Calculated properties

According to LDA, Mo3S4Te2 in Cm has an energy of formation of -0.82 eV per atom.
According to TM, the (100) surface of TiIr$_{2}$ in Cmmm, no. 65 (7.7 Å film) has a density of states within about 0.2 eV of the Fermi level of 0.875 states/eV per atom.
At the PBEsol level, the (001) surface of RbSb in P212121 (12.7 Å film) shows an ionization potential of 2.29 eV.
At the PET-OMat-S+D3(BJ) (machine-learned potential) level, Si substituting for Ga (site 4 of 5) in In3Ga5Se6S2 in Pm (1 in 10) shows a substitution energy of 1.23 eV.
At the r²SCAN level, TaV2 in P63/mmc shows an energy of formation of -0.14 eV per atom.
At the HSE06+D3(BJ) level, S$_{\mathrm{Se}}$ (site 3 of 7) in Nb$_{2}$W$_{2}$Se$_{7}$Te in P1, no. 1 (1 in 14) (remark: doubtful: the cells may differ in a second way, such as a distortion that only some of them made, so their differences needn't come from the stated change) shows a density of states within about 0.4 eV of the Fermi level of 0.259 states/eV per atom.
According to r²SCAN, the (001) surface of Ti2TaMo6 in C2/m (8.2 Å film) has a surface energy of 2.96 J/m².
According to HSE06, the (001) surface of KAuS$_{3}$ in C2/c, no. 15 (10.3 Å film) has an electron affinity of 2.48 eV.
At the HSE06 level, CaV$_{2}$O$_{5}$ in Cmcm, no. 63 shows a hole mass (harmonic mean over directions) of 6.413 m_e and a largest spin moment on one atom of 0.774 μB.
According to r²SCAN, KAg3Te2 in C2/m has a volume of 28.0 Å³ per atom. Measurements on KAg3Te2 (C2/m) find a volume of 27.66 Å³/atom (diffraction).
At the PBEsol level, the (11-20) surface of YNiCuZn in R3m (6.2 Å film) shows a work function of 4.02 eV.
At the LDA level, BaSrCa$_{4}$P$_{4}$ in C2/m, no. 12 shows an energy of formation of -1.22 eV per atom.
At the N12 level, V$_{\mathrm{Cl}}$ (q = 0) in CsRbHOCl in Cm, no. 8 (30-atom cell, from the pure elements) (remark: doubtful: it includes the strain energy of another functional's geometry) shows a defect formation energy of 4.37 eV.
According to r²SCAN, the (110) surface of LiScAuAl in F$\bar{4}$3m, no. 216 (4.5 Å film) has a surface energy of 1.31 J/m².
At the MS-PBEl level, Mo$_{15}$Si$_{2}$Sb$_{10}$ in C2/m, no. 12 (far pair) shows a density of states within about 0.4 eV of the Fermi level of 0.532 states/eV per atom.
At the r²SCAN+SOC level, the (100) surface of Ir2Si in Pnma (10.5 Å film) (remark: doubtful: it includes the strain energy of another functional's geometry) shows a surface energy of 2.50 J/m².
According to r²SCAN, Cl$_{\mathrm{Br}}$ in a sheet of CaOBr (1 in 8) (remark: doubtful) has an ionization potential of 7.74 eV.
According to HSE06, the (100) surface of LaHfNbN$_{3}$ in P2$_{1}$/m, no. 11 (5.6 Å film) has a work function of 2.67 eV.
According to LDA, the (0001) surface of Co$_{3}$Ga$_{4}$ in R$\bar{3}$m, no. 166 (19.2 Å film) has a density of states within about 0.2 eV of the Fermi level of 0.684 states/eV per atom.
According to PBEsol, V$_{\mathrm{Zr}}$ (q = 0) (11-fold site) in Zr$_{5}$Zn$_{2}$Sn in Fmmm, no. 69 (32-atom cell) has a mean outward shift of the defect site's first shell of neighbours of -0.052 Å and a largest shift of a host atom of 0.246 Å.
At the SOGGA11 level, Va$_{\mathrm{V}}$ (q = 0) (site 1 of 5) in V$_{12}$CuGe$_{3}$ in Pmmm, no. 47 (32-atom cell) shows a density of states within about 0.4 eV of the Fermi level of 1.186 states/eV per atom.
At the PBEsol level, the (100) surface of NbW$_{2}$ in Cmmm, no. 65 (6.4 Å film) shows a work function of 4.18 eV.
According to PBEsol, Mn$_{\mathrm{Ti}}$ (site 2 of 3) in Ti$_{10}$Ge$_{7}$ in P$\bar{3}$1m, no. 162 (1 in 20) has a substitution energy of 1.10 eV.
According to PBEsol, a (11-20) film of Ga4BP4Sb (about 8 Å thick (on the ordered crystal's own axes), with As for the outermost P) has a mean distance to the nearest neighbour of 2.274 Å, a height between the outermost atoms of 7.087 Å and a distance from a replaced site to the nearest atom of the rest of the film of 2.400 Å.